Computed values

Compound  Space group  System  experiment  Method  Remark  Result
rock-salt TaC  Fm-3m  -  plasma energy = 7.9 eV (fit to optical phase data)  r2SCAN+rVV10  -  D(E) averaged from about 0.2 eV below to about 0.2 eV above E_F 0.298 states/eV per atom; mean Fermi speed 10.23 10⁵ m/s; intraband plasma frequency ω_p (isotropic average) 8.451 eV; ⟨ρλ⟩ (orientational average) 7.002 10⁻¹⁶ Ω m²
CoFe₄  Fmmm  -  -  DFT (PBEsol)  doubtful  D(E) averaged from about 0.2 eV below to about 0.2 eV above E_F 1.002 states/eV per atom
AlBNSb  R3m  -  -  DFT (PBE)  -  D(E) averaged from about 0.2 eV below to about 0.2 eV above E_F 0.141 states/eV per atom
TiVSi4  F222  -3.6% biaxial strain in the (100) plane, other dimensions held  -  revPBE  -  D(E) averaged from about 0.2 eV below to about 0.2 eV above E_F 0.281 states/eV per atom
Zr2TiPdSi4  Pm  -  -  optB86b-vdW  -  D(E) averaged from about 0.2 eV below to about 0.2 eV above E_F 0.406 states/eV per atom
Nb4P2O  P-6m2  -  -  WC  -  D(E) averaged from about 0.2 eV below to about 0.2 eV above E_F 0.477 states/eV per atom
Hf₃Co₃GeSi₂  P6̄  keeping the Ti₃Co₃GeSi₂ lattice  -  DFT (LDA)  -  D(E) averaged from about 0.2 eV below to about 0.2 eV above E_F 0.589 states/eV per atom
TaZrS4  P2/m  on the lattice of TaPtS4  -  rev-vdW-DF2  -  D(E) averaged from about 0.2 eV below to about 0.2 eV above E_F 0.371 states/eV per atom
InAlNSb  P3m1  under uniaxial strain of +2% in the [0001] direction  -  DFT (LDA)  -  D(E) averaged from about 0.2 eV below to about 0.2 eV above E_F 0.250 states/eV per atom; uniaxial stress σ (positive in tension) 2.529 GPa
Ge₂Al₂Te₅  P3̄m1  +1.2% biaxial strain parallel to (0001)  -  DFT (LDA)  doubtful  D(E) averaged from about 0.2 eV below to about 0.2 eV above E_F 0.137 states/eV per atom
CaLa₂HfZn₄  R3̄m  -  -  DFT (PBE)  -  D(E) averaged from about 0.2 eV below to about 0.2 eV above E_F 0.969 states/eV per atom
MnTe  P63/mmc  -  -  DFT (PBE)  doubtful  D(E) averaged from about 0.2 eV below to about 0.2 eV above E_F 0.307 states/eV per atom
Co2NiAg  P3m1  +1% uniaxial strain along [0001]  -  DFT (PBEsol)  -  D(E) averaged from about 0.2 eV below to about 0.2 eV above E_F 1.074 states/eV per atom; electron spin polarization in an energy window around E_F -69.52 %; highest spin moment of any atom 1.685 μB; strain energy E_s 0.909 meV/atom; uniaxial stress σ (positive in tension) 2.449 GPa
GeSi₃C  Cm  -  -  GFN1-xTB (tight binding)  -  D(E) averaged from about 0.2 eV below to about 0.2 eV above E_F 0.055 states/eV per atom
SrSi₂  P3̄m1  -  -  DFT (r2SCAN)  -  D(E) averaged from about 0.2 eV below to about 0.2 eV above E_F 0.172 states/eV per atom; mean Fermi speed 6.462 10⁵ m/s
Au₂PdSn  C2/m  under 0.5 GPa  -  DFT (PBE)  -  D(E) averaged from about 0.2 eV below to about 0.2 eV above E_F 0.392 states/eV per atom; mean Fermi speed 8.657 10⁵ m/s
Ni3Sn2Sb2  Cm  -2.4% biaxial strain in the (001) plane  -  DFT (PBEsol)  -  D(E) averaged from about 0.2 eV below to about 0.2 eV above E_F 0.397 states/eV per atom; strain energy E_s 12.16 meV/atom; average in-plane stress (tensile positive) -4.523 GPa
WHfCAl  R3m  keeping the WTiCAl lattice  -  optB86b-vdW  -  D(E) averaged from about 0.2 eV below to about 0.2 eV above E_F 0.476 states/eV per atom; mean Fermi speed 3.885 10⁵ m/s
TaNbSe₂Te₂  P3m1  -  -  optB88-vdW  -  D(E) averaged from about 0.2 eV below to about 0.2 eV above E_F 0.979 states/eV per atom
TaTe₂  -  ultrathin sheet  -  DFT (PBE)  -  D(E) averaged from about 0.2 eV below to about 0.2 eV above E_F 1.000 states/eV per atom
monoclinic NbTe₂  -  +1.6% biaxial strain parallel to (001)  -  PBE+D3(BJ)  -  D(E) averaged from about 0.2 eV below to about 0.2 eV above E_F 0.414 states/eV per atom; strain energy E_s 4.153 meV/atom; average in-plane stress (tensile positive) 1.881 GPa
ZrMoS₄  P2/m  -  -  revPBE  -  D(E) averaged from about 0.2 eV below to about 0.2 eV above E_F 0.612 states/eV per atom
HfTiSe4  I-4m2  at 5 GPa  -  DFT (PBEsol)  -  D(E) averaged from about 0.2 eV below to about 0.2 eV above E_F 0.329 states/eV per atom
LaNi₂SnSi  I4mm  -  -  DFT (r2SCAN)  -  D(E) averaged from about 0.2 eV below to about 0.2 eV above E_F 0.719 states/eV per atom